First-principles data

PBEsol run on Zr₃Ga [Pm-3m] (remark: doubtful: two programs disagree under PBEsol) finished: electron-phonon coupling constant λ = 0.414
WC run on CaSrSTe [R3m] finished: mean electron mass = 0.39 electron masses
RS-DDH run on NaGaSTe [Cc] finished: calculated smallest direct gap = 3.255 eV
OFR2 run on CaGeAs2 [I-42d] finished: volume = 25 Å³ per atom
HSE06 run on V₂AlC MAX phase, -1.5% biaxial strain parallel to (11-20), zero out-of-plane strain finished: lowest optical phonon at the zone centre (negative if imaginary) = 121.7 cm⁻¹
r²SCAN+SOC run on BaMgAu₂Zn [I-4m2] finished: volume = 24 Å³ per atom
HSE06 run on CsRbTe [P4/nmm], -3% (001) biaxial strain finished: calculated band gap = 2.7 eV
QSGW run on B1 AlN, -3% (110) biaxial strain finished: calculated smallest direct gap = 9.026 eV [measured: AlN (F-43m): smallest direct gap 5.93 eV (film, spectroscopic ellipsometry)]
PET-OMat-S (machine-learned potential) run on GaAl2P2As [P3m1], at 1.5 GPa finished: volume = 21 Å³ per atom
r2SCAN run on CaCu₂In [Pmma] finished: density of states within about 0.4 eV of the Fermi level = 0.397 states/eV per atom
LDA run on Na₃WO₃F₃ [R3], +2.4% [0001] uniaxial strain, lateral dimensions fixed finished: calculated band gap = 4.5 eV
r2SCAN run on ceria (CeO₂), [001], [110] shear strain component = +4.5% finished: static permittivity = 28 [measured: unstrained CeO2 (Fm-3m): static permittivity 21.2]
PBEsol+DMFT run on HfTiNb₆ [Cmmm] finished: largest lasting moment of a d shell in the paramagnet = 0.267 μB, largest instantaneous moment of a d shell = 1.762 μB, mass enhancement of the quasiparticles = 1.134
HLE16 run on CuPt-ordered GaAlAs2 [R3m], -1.5% biaxial strain in the (0001) plane finished: calculated smallest direct gap = 1.368 eV
r²SCAN+D3(BJ) run on Zr₃TiN [Pm-3m] finished: energy of formation = -0.8 eV per atom
PBEsol run on TiTaCo₂Ge₂ [P4mm] finished: elastic constant C33 = 388.9 GPa, elastic constant C44 = 76.79 GPa, Poisson's ratio (Hill average) = 0.289, longitudinal speed of sound in a polycrystal = 5.738 km/s, transverse speed of sound in a polycrystal = 3.124 km/s, elastic Debye temperature = 433.7 K
HSE06 run on Cd₄ZnS₂Te₃ [R3m] finished: calculated smallest direct gap = 0.979 eV, hole mass (harmonic mean over directions) = 0.283 m_e
LDA run on hcp Pt [P63/mmc] (remark: doubtful) finished: density of states within about 0.2 eV of the Fermi level = 1.803 states/eV per atom
HSE12s run on AuAl [P-6m2] finished: density of states within about 0.2 eV of the Fermi level = 0.246 states/eV per atom, mean Fermi velocity = 13.29 10⁵ m/s
MVS run on RbZnAuS₂ [Cmme] finished: mean electron mass = 0.48 electron masses
r2SCAN run on Ba₂SrAl₂As₄ [C2/m] finished: density = 4.650 g/cm³, mean distance to the nearest neighbour = 2.716 Å, lattice constant a = 16.40 Å, lattice constant b = 4.194 Å, lattice constant c = 7.962 Å, β of the conventional cell = 111.0 °
PBEsol run on Y₂ScInN₄ [Cmmm], 8 GPa (remark: doubtful) finished: static permittivity = 66
evGW@r²SCAN run on LiCuIn₂Te₄ [I-42m] finished: calculated band gap = 1.1 eV
r2SCAN run on ZrAgZn2 [P4/mmm] finished: density = 7.869 g/cm³, mean distance to the nearest neighbour = 2.844 Å, lattice constant a = 4.380 Å, lattice constant c = 3.629 Å, mean distance from the Zn site to its 12 nearest neighbours = 2.928 Å